Calculated properties

PET-MAD-S 1.6 (machine-learned potential) run on FeSi in No. 221, under biaxial strain of +2% in the (111) plane (remark: without LO-TO splitting) finished: highest phonon wavenumber at q = 0 (without LO–TO splitting) = 365 cm^-1 [measured: unstrained FeSi (cubic B20, P213): highest zone-centre phonon = 436 cm⁻¹ (Raman scattering)]
DFT-r2SCAN run on Ca3SiO in No. 74, under biaxial strain of +2% in the (001) plane (remark: without LO-TO splitting) finished: highest phonon wavenumber at q = 0 (without LO–TO splitting) = 383 cm^-1
DFT-PBEsol run on CdIn2SiAs4 in No. 121 (remark: without LO-TO splitting) finished: highest phonon wavenumber at q = 0 (without LO–TO splitting) = 367 cm^-1
MACE-MPA-0 (machine-learned potential) run on LaAuSO2 in P21 (remark: without LO-TO splitting) finished: highest phonon wavenumber at q = 0 (without LO–TO splitting) = 531 cm^-1